Computed values

| compound | space group | functional | volume [Å³ per atom] | experiment |
|---|---|---|---|---|
| La9Co2Bi9 | I4/mmm, #139 | r2SCAN | 33.8 | - |
| AlRhZrO5 | Cc | r2SCAN | 10.9 | - |
| In2Se2S | Cc, #9 | r2SCAN+rVV10 | 28.1 | - |
| Ni4Pd6H | Cmmm, #65 | r2SCAN | 12.4 | - |
| TlFeO2 | R-3c | r2SCAN+U | 16.1 | - |
| antiperovskite Co3SnC | Pm-3m, #221 | PBEsol | 10.9 | - |
| ordered Cd0.5Zn0.5S | Pna21, #33 | HSE06 | 22.6 | - |
| Al5Sb4P | P21 | r2SCAN+rVV10 | 27.1 | - |
| Nb2S3 | Pnnm, #58 | r2SCAN+rVV10 | 18.1 | - |
| S | P3121 | r2SCAN+D4 | 25.4 | S (Fddd): volume 25.76 Å³/atom (298 K, diffraction) |
| Bi2Sb2Se2S | R-3m, #166 | r2SCAN+D4 | 29.4 | - |
| BaCu4N2 | Cmmm, #65 | r2SCAN | 16.3 | - |
| CrVF8 | P-1, #2 | r2SCAN+U | 13.4 | - |
| YRhSb | P63mc, #186 | r2SCAN | 21.6 | - |
| ZrTiCr2Ge2 | I4mm, #107 | r2SCAN | 16.4 | - |
| AgInZrTe4 | P1 | r2SCAN+rVV10 | 32.3 | - |
| Hf2SnO5 | Pnma, #62 | r2SCAN+rVV10 | 13.0 | - |
| BiInO3 | P21/c, #14 | r2SCAN+rVV10 | 14.4 | BiInO3 (Pna21): volume 13.99 Å³/atom (diffraction) |
| LaTiSbS6 | Cmc21, #36 | r2SCAN+rVV10 | 22.9 | - |
| Cs6MgGe6Si2 | Pa-3, #205 | HSE06 | 42.7 | - |
| Sc2SiTe5 | P-31m, #162 | r2SCAN+rVV10 | 30.4 | - |
| Co7Ge | Pm-3, #200 | r2SCAN | 11.3 | - |
| ZnInSbTe | R3m, #160 | r2SCAN+rVV10 | 31.6 | - |
| BaWCu2 | R-3m, #166 | r2SCAN | 24.2 | - |
| AgAl3O5 | P-6m2 | r2SCAN | 10.0 | - |
| CaBiFeO4 | Pbca, #61 | r2SCAN+U | 15.9 | - |
| ordered Zr0.5Ti0.5Mn2 | P63mc, #186 | r2SCAN | 15.5 | - |
| Ga8PbAs6Te | F-43m | r2SCAN | 24.8 | - |
| CoRhGe | Pnma, #62 | r2SCAN | 13.0 | - |
| o-P2O5 | - | r2SCAN | 12.7 | volume 12.45 Å³/atom (diffraction) |
| cubic PbTiO3 | Pm-3m, #221 | r2SCAN | 12.2 | PbTiO3 (P4mm): volume 12.68 Å³/atom (298 K, diffraction) |
| SrAlO2F | C2221, #20 | r2SCAN | 14.1 | - |